We ran rVV10 on CO₂ (space group Pbcn) (P = 2 GPa) and found that its volume per atom is 12.4 Å^3/atom. In the lab, CO2 (Pa-3) at ambient pressure shows a volume of 14.82 Å³/atom (150 K, diffraction). We ran PBEsol on Zr2Al3Ni (space group R-3m) and found that its volume per atom is 16.3 Å^3/atom.